DFT results

compound	space group	case	theory	remark	result	experiment
monoclinic silver indium telluride	P2$_{1}$, monoclinic	-	GW (G₀W₀@HSE06)	-	calculated band gap 0.6 eV	AgInTe2 (I-42d): band gap 0.96 eV
orthorhombic Zr$_{6}$TiV$_{3}$Ag$_{2}$ intermetallic	Cmcm, orthorhombic	-	SevenNet-l3i5 (machine-learned potential)	not the ground state	mean atomic volume 19 Å³/atom	-
monoclinic NiCu$_{9}$ intermetallic	Cm, monoclinic	uniaxially strained by -1% along [001]	MACE-MPA-0 (machine-learned potential)	-	mean atomic volume 12 Å³/atom	-
trigonal rubidium sodium cobalt hydride Rb$_{2}$NaCoH$_{6}$	P-3m1, trigonal	-	SevenNet-0 (machine-learned potential)	-	lowest zone-centre optic mode frequency (negative when imaginary) -291.1 cm-1	-
orthorhombic PdSiSe	Pca2$_{1}$, orthorhombic	-	HSE12	-	calculated band gap 0.5 eV	-
chalcopyrite copper aluminum disulfide	I-42d, tetragonal	-	HSE06	-	mean atomic volume 19 Å³/atom	volume 18.57 Å³/atom (diffraction)
cubic manganese aluminum	Pm-3m, cubic	+0.8% (001) biaxial strain	LDA (VWN)	-	magnetic moment 0.9 Bohr magnetons per atom	-
orthorhombic sodium copper selenide NaCuSe	Cmme, orthorhombic	+2% (001) biaxial strain	MACE-MPA-0 (machine-learned potential)	doubtful: it relaxed to a cell whose proportions differ from the given one's by over 8%	mean atomic volume 25 Å³/atom	unstrained NaCuSe (P4/nmm): volume 19.11 Å³/atom (diffraction)